Calculated properties

tetragonal Hf2 Te2 V1 (I4/mmm), ISPIN = 1
functional: r²SCAN+rVV10
computed E_g: 0.00 eV

rhombohedral Ho3 O6 Sc1 (R-3)
functional: r²SCAN
remark: 4f levels left out
computed E_g: 5.07 eV

Ca3SnTe4 (Cmmm)
functional: HSE
computed E_g: 2.28 eV

half-Heusler YPdBi
functional: HSE
computed E_g: 0.31 eV
lab value: band gap = 0.1 eV (4.6 K, scanning tunnelling spectroscopy)